At the HSE06 level, Al2 Nb1 Pt1 (space group P4/mmm) (+0.75% strain applied along the [001] axis) (remark: without LO-TO splitting) shows a highest optical phonon frequency at Γ of 344 cm^-1.

At the WC level, Nb2GaSb3 (space group P-4m2) shows a calculated bandgap energy of 0.0 eV.

At the LDA level, In3 Rh4 Ti1 (space group P4/mmm) shows a density of states within about 0.2 eV of the Fermi energy of 0.483 states/eV per atom.

At the r²SCAN level, Ag6 Se6 Te1 (space group R-3m) shows a density of states within about 0.4 eV of the Fermi energy of 0.414 states/eV per atom.

According to PBEsol, Cu4 Te4 Zr1 (space group I-42m) has a calculated bandgap energy of 1.1 eV.

According to MACE-MPA-0 (machine-learned potential), Nb1 Sn1 Ti2 (space group Ama2) (remark: without LO-TO splitting) has a highest optical phonon frequency at Γ of 271 cm^-1.

According to HSE06, Ca2AuN (space group R3m) (remark: doubtful: the result may have an error that comes from the set-up or the analysis) has a calculated Eg (direct) of 1.254 eV.

According to HSE06, Cu3Au-type TiPt3 has a mean atomic volume of 15 Å^3/atom. Experiment gives it a volume of 14.80 Å³/atom (diffraction).

According to HSE06, Zn3In2O6 (space group R3m) (-1.5% biaxial strain in the (0001) plane) has a calculated Eg (direct) of 2.296 eV, an E_strained − E_unstrained of 5.845 meV/atom and an average in-plane stress (tensile positive) of -5.033 GPa. Experimentally, unstrained Zn3In2O6 (lamellar, wurtzite-type ZnO slabs interspersed with InO3 lamella, R-3m) has a band gap of 2.6 eV.

At the PET-OMat-S (machine-learned potential) level, CaPb4Se3S2 (space group Cm) shows a mean atomic volume of 28 Å^3/atom.

At the PBEsol+SOC level, Ba1 Co2 Zr1 (space group P4/mmm) shows a total magnetic moment per atom of 0.2 μ_B/atom.

At the PET-MAD-S 1.6 (machine-learned potential) level, ZrPdAgSn (space group F-43m) (remark: without LO-TO splitting) shows a highest optical phonon frequency at Γ of 152 cm^-1.

According to DSH, CdHgC4N4S4 (space group I-4) has a calculated bandgap energy of 5.2 eV. As measured, CdHgC4N4S4 (I-4) has a band gap of 3.27 eV.

At the HSE06 level, chalcostibite copper antimony disulfide (at p = 4 GPa) shows a calculated Eg (direct) of 1.818 eV. In experiments on CuSbS2 (Pnma) at ambient pressure, the smallest direct gap is 1.6 eV (300 K, optical absorption).

At the PBEsol level, TaBiV2O10 (space group Amm2) (remark: doubtful: two programs disagree under PBEsol) shows a me* of 1.41 m0.

According to r²SCAN, CrB-type nickel monoboride (+4.5% shear deformation between [010] and [100]) has a density of states within about 0.2 eV of the Fermi energy of 0.272 states/eV per atom, a mean carrier speed at the Fermi energy of 4.835 10⁵ m/s, an E_strained − E_unstrained of 6.873 meV/atom and a shearing stress (τ) of 6.205 GPa.